First-principles data

[PBE+D3(BJ)] trigonal Hf2ZrSe6 (space group P-3m1, No. 164), biaxial ε∥ = +0.8%, (0001) plane: unit-cell parameter a = 3.752 Å, unit-cell parameter c = 18.14 Å, density = 6.925 g/cm³, mean distance to the closest neighbouring atom = 2.679 Å, min. Zr–1NN distance = 2.688 Å, longest center-to-vertex distance in the Zr coordination polyhedron = 2.688 Å
[PBE+D3(BJ)] monoclinic Sn4Se5S3 (space group Cm, No. 8), under uniaxial strain of +3% in the [001] direction (remark: without LO-TO splitting): maximum zone-center phonon frequency (no LO-TO splitting) = 298 cm⁻¹
[HSE06] MoTe2, freestanding sheet, biaxial strain ε∥ = +2.4%: ionization potential (IP) = 5.31 eV
[CHGNet 0.3.0+D3(BJ) (machine-learned potential)] monoclinic W4S3Se5 (space group Cm, No. 8), biaxial ε∥ = -0.75%, (100) plane: atomic volume = 18.8 A^3/atom
[PBE+D3(BJ)] alpha-cristobalite SiO2 (space group P41212): theoretical band-gap energy = 6.71 eV [expt.: SiO2 (quartz, P3121): band gap 9.0 eV (approximate)]
[PBEsol] hexagonal LaRu3Si2 (space group P6/mmm, No. 191), biaxial ε∥ = +3%, (0001) plane: atomic volume = 16.5 A^3/atom [expt.: unstrained LaRu3Si2 (P63/m): volume 16.55 Å³/atom (diffraction)]
[PBE] orthorhombic Ta2F (space group Fmmm, No. 69): average DOS within approximately ±0.2 eV of the Fermi level = 0.596 states/eV per atom, mean Fermi speed = 5.065 10⁵ m/s
[PET-MAD-S 1.6 (machine-learned potential)] tetragonal Sr2MgWO6 (space group I4/m, No. 87): atomic volume = 12.4 A^3/atom
[PBE] pyrochlore La2Ti2O7 (space group Fd-3m, No. 227), under uniaxial strain of -3% in the [110] direction: atomic volume = 12.9 A^3/atom [expt.: unstrained La2Ti2O7 (P21): volume 12.65 Å³/atom (diffraction)]
[PET-OMat-S (machine-learned potential)] rhombohedral Na3YCl6 (space group R-3, No. 148): atomic volume = 27.6 A^3/atom [expt.: Na3YCl6 (P21/c): volume 25.23 Å³/atom (293 K, diffraction)]
[rSCAN] monoclinic Zr6CN5 (space group C2/m, No. 12): average DOS within approximately ±0.4 eV of the Fermi level = 0.267 states/eV per atom
[MS2] trigonal Zn4SSe3 (space group P3m1, No. 156) (remark: doubtful: it includes the strain energy of another functional's geometry): heat of formation = -0.69 eV atom⁻¹
[PBEsol] orthorhombic MgZnO2 (space group Ima2, No. 46), under uniaxial strain of +0.75% in the [010] direction: electron effective mass = 0.25 m_0
[LDA] Sr2ScTaO6 (space group P4/mmm), +1.8% shear strain between [110] and [001]: energy relative to the unstrained structure = 1.009 meV per atom, τ_shear = 1.409 GPa
[GFN1-xTB (tight binding)] 2H-SiC (space group P63mc, No. 186), at a pressure of 5 GPa: atomic volume = 11.1 A^3/atom [expt.: SiC (P63mc) at ambient pressure: volume 10.34 Å³/atom (diffraction)]
[r2SCAN+SOC] AcN (space group P63mc): theoretical band-gap energy = 0.29 eV
[PET-MAD-S 1.6 (machine-learned potential)] monoclinic RuCuAl4 (space group P21/m, No. 11), under uniaxial strain of -3% in the [001] direction: atomic volume = 15.9 A^3/atom
[EAM (force field)] monoclinic W7Co (space group C2/m, No. 12) (remark: not the ground state): shear modulus (VRH average) = 136.3 GPa, Hill Young's modulus EH = 348.8 GPa, Poisson's ratio (Hill) = 0.280, longitudinal sound speed in the polycrystalline material = 4.984 km s⁻¹, S-wave velocity of the polycrystalline material = 2.757 km s⁻¹, Debye temperature from elastic constants = 366.2 K
[PBEsol] orthorhombic GaAlAs2 (space group Pmc21, No. 26): density = 4.485 g/cm³, mean distance to the closest neighbouring atom = 2.452 Å, unit-cell parameter a = 4.003 Å, b-axis length = 6.924 Å, unit-cell parameter c = 6.586 Å, mean distance between the arsenic site and the 4 closest atoms = 2.457 Å
[r²SCAN] Sr6Y2V4O15 (space group C2): largest atomic spin magnetic moment = 1.790 μ_B
[PBE] CoCd8In3 (space group P63mc): atomic volume = 23.4 A^3/atom
[r²SCAN] rhombohedral GeSb2S4 (space group R-3m, No. 166): theoretical band-gap energy = 0.00 eV
[PET-MAD-S 1.6 (machine-learned potential)] B1 PbS, +3.6% shear, axes [001] and [110]: energy relative to the unstrained structure = 1.715 meV per atom, τ_shear = 0.580 GPa
[LDA] CsCdI2Br (space group Pmmm), +2.4% uniaxial strain along [010], other dimensions held: softest optical mode frequency at q = 0 (negative if unstable) = 25.22 cm⁻¹
[PBEsol] hexagonal TiS (space group P-6m2, No. 187): mean Fermi speed = 2.207 10⁵ m/s
[LDA] AlBNP (space group P3m1), -1% biaxial strain in the (0001) plane: atomic volume = 11.0 A^3/atom
[LDA] trigonal InGaPAs (space group P3m1, No. 156): atomic volume = 23.5 A^3/atom
[SCAN] CrC2 (space group P6/mmm), on the lattice of CrB2: average DOS within approximately ±0.2 eV of the Fermi level = 0.390 states/eV per atom, mean Fermi speed = 5.359 10⁵ m/s, near-EF spin polarization = 21.43 %, largest atomic spin magnetic moment = 2.513 μ_B
[LDA] trigonal TiAsCl (space group P3m1, No. 156): theoretical minimum direct band gap = 0.772 eV
[SevenNet-l3i5+D3(BJ) (machine-learned potential)] rhombohedral WSSe (space group R3m, No. 160) (remark: without LO-TO splitting): maximum zone-center phonon frequency (no LO-TO splitting) = 402 cm⁻¹ [expt.: WSSe (P3m1): highest zone-centre phonon 422 cm⁻¹ (film, 1 layer, 10 K, Raman)]
[HSE06@PBE] monoclinic Sn2Ge2SeTe3 (space group Pm, No. 6): theoretical minimum direct band gap = 0.742 eV
[r²SCAN] hexagonal Co2PdNiP2 (space group P-62m, No. 189): average DOS within approximately ±0.4 eV of the Fermi level = 0.488 states/eV per atom